Formula  Space group  System  Theory  Remark  Result  experiment
CoRhAl  P3m1  (11-20) slab, 5.4 Å thick film  GGA-PBEsol  -  net magnetic moment 0.6 μB per atom  -
LuOF  R-3m  (0001) surface, 12.4 Å film  LAK  -  electron affinity 2.0 eV  -
Mg2Cd2ZnHgTe6  C2  -  LDA+U  -  hole mass (harmonic mean over directions) 0.208 m_e  -
TaNb3Co8  R3m  iron substituting for cobalt (Fe(Co)) (site 1 of 4), with 12.5% iron  r²SCAN  -  density of states within about 0.4 eV of the Fermi level 1.062 states/eV per atom; spin polarisation near the Fermi level -2.87 %; net spin moment of the cell 14.28 μB; largest spin moment on one atom 2.588 μB  -
Mg2Sn2As3  R3m  (11-20) slab, 4.1 Å thick film  GGA-PBEsol  doubtful  density of states within about 0.2 eV of the Fermi level 0.196 states/eV per atom  -
alpha-SnSe  -  -  rev-vdW-DF2  -  volume 27 Å³ per atom  SnSe (Fm-3m): volume 27.27 Å³/atom (diffraction)
InGaTe2  R-3m  (11-20) slab, 6.4 Å thick film  MACE-MPA-0 (machine-learned potential)  -  surface energy 0.3 J/m²  -
delta-GaSe  P63mc  sheet, 3 layers  r2SCAN+D3(BJ)  -  cleavage energy 0.3 J/m²  -
ScGaN2  P3m1  -  GGA-PBEsol  -  volume 13 Å³ per atom  -
SrCaMg4  P6_3mc  -  GGA-PBEsol  doubtful  density of states within about 0.4 eV of the Fermi level 0.749 states/eV per atom  -
zinc-blende ZnS  F-43m  (110) surface, 3.8 Å film  GGA-PBEsol  -  calculated band gap 2.8 eV  bulk ZnS (zinc blende, F-43m): band gap 3.68 eV (direct, bulk)
rh-In2O3  -  (0001) slab, 12.1 Å thick film  GGA-PBEsol  -  ionization potential 6.4 eV  In2O3 (Ia-3): ionisation energy 8.15 eV
Zn2SiO4  I-42d  Ga substituting for Zn, 1 in 8  GGA-PBE  -  lattice constant a 7.160 Å; lattice constant c 6.528 Å; mean distance from the doped site to its 4 nearest neighbours 1.929 Å; change in volume per atom 1.137 %  -
fcc Co  -  (111) slab, 4.0 Å thick film  GGA-PBE  -  density of states at the Fermi level 0.735 states/eV per atom; spin polarisation near the Fermi level -58.12 %; largest spin moment on one atom 1.724 μB  -
Zr2S3Te  P3m1  -  PBE+D3(BJ)  -  density of states within about 0.4 eV of the Fermi level 0.519 states/eV per atom  -
Pb2SSe  R-3m  (11-20) slab, 6.4 Å thick film  revPBE  doubtful: it includes the strain energy of another functional's geometry  surface energy 0.4 J/m²  -